First-principles data

Measurements on unstrained MgSiO3 (Pbca) find an electronic permittivity of 2.66 (along c, 60 K, polarised infrared reflectance). Measurements on unstrained MgSiO3 (enstatite (orthorhombic)) find a refractive index of 1.65 (at 589 nm, single value). With r²SCAN, we obtain for akimotoite (MgSiO3) in R-3 (+0.75% uniaxial strain along [1-100]) a lowest optical phonon at the zone centre (negative if imaginary) of 288.0 cm⁻¹, a mean electronic relative permittivity of 3.001 and a long-wavelength refractive index (mean over directions) of 1.732.
Calculations on TiAs in P63/mmc with GGA-PBEsol yield a phonon-limited resistivity at 300 K of 32.1 μΩ cm.
With DFT-LDA, we obtain for YGa4AlAs6 in P3m1, No. 156 a calculated smallest direct gap of 0.544 eV.
With DFT-LDA, we obtain for SnMoS2Se2 in P-6m2, No. 187 a lowest optical phonon at the zone centre (negative if imaginary) of 25.79 cm⁻¹.
With GGA-PBEsol, we obtain for Cd3ZnTe4 in P-4m2 a volume of 32.6 Å³/atom.
With GGA-PBEsol, we obtain for Cd2SPo in I-42d a volume of 30.3 Å³/atom.
With GGA-PBEsol, we obtain for Zr2AgCu in P4mm a density of states within about 0.4 eV of the Fermi level of 0.555 states/eV per atom and a highest zone-centre vibration of the computed cell of 219.3 cm⁻¹.
With BLYP, we obtain for InBN2 in P-4m2, No. 115 a calculated band gap of 1.04 eV.